Calculated properties

Experimentally, unstrained SrTiO3 (Pm-3m) has a volume of 11.91 Å³/atom (diffraction). PET-OMAD-S (machine-learned potential) predicts that cubic SrTiO3 (ε_biax = +0.75% in the (111) plane) has a V/N of 12 Å³ per atom.
PBEsol predicts that Li8SiGeO8 (No. 38) (uniaxially strained by -1.6% along [010]) has a V/N of 9 Å³ per atom.
In the lab, TaV2 (Fd-3m) shows a volume of 15.29 Å³/atom (diffraction). PBE predicts that C15 TaV2 (No. 227) has a V/N of 15 Å³ per atom.
When unstrained AlAs (F-43m) is measured, the volume is 22.67 Å³/atom (diffraction). GFN1-xTB (tight binding) predicts that wurtzite AlAs (P63mc) (+3% biaxial strain in the (0001) plane) has a V/N of 23 Å³ per atom.
LDA predicts that ordered Mg0.5Cd0.5S (No. 156) (at a pressure of 4 GPa) has a V/N of 22 Å³ per atom.
PBEsol gives CdHgZn2S4 (P3m1) (P3m1 order with 30% unlike pairs) a V/N of 22 Å³ per atom.
PBE predicts that Bi2SiO5 (Cmc21) has a V/N of 15 Å³ per atom.
SevenNet-0 (machine-learned potential) gives CdZn11 (No. 25) (ε_biax = +1% in the (100) plane) a V/N of 16 Å³ per atom.
PBE gives ordered Zr0.5Hf0.5O2 (No. 65) a V/N of 13 Å³ per atom.
In the lab, unstrained SiC (6-layer polytype, P63mc) shows a volume of 10.36 Å³/atom (diffraction). PBEsol predicts that moissanite-6H (SiC) (ε_biax = +1% in the (0001) plane) has a V/N of 11 Å³ per atom.
Tersoff (force field) predicts that Ge3Si (Cm) has a V/N of 22 Å³ per atom.
Measurements on ZnSe (F-43m) find a volume of 22.55 Å³/atom (diffraction). PBE predicts that ZnSe has a V/N of 24 Å³ per atom.
PBE+D3(BJ) predicts that W2Mo2S3Se5 (Cm) (-1% biaxial strain in the (100) plane) has a V/N of 19 Å³ per atom.
SevenNet-l3i5 (machine-learned potential) predicts that NiAl6 (No. 166) has a V/N of 15 Å³ per atom.
PET-OMat-S (machine-learned potential) predicts that Hf3TaN4 (No. 166) has a V/N of 11 Å³ per atom.
PBEsol predicts that TiSn2C3 (No. 156) has a V/N of 14 Å³ per atom.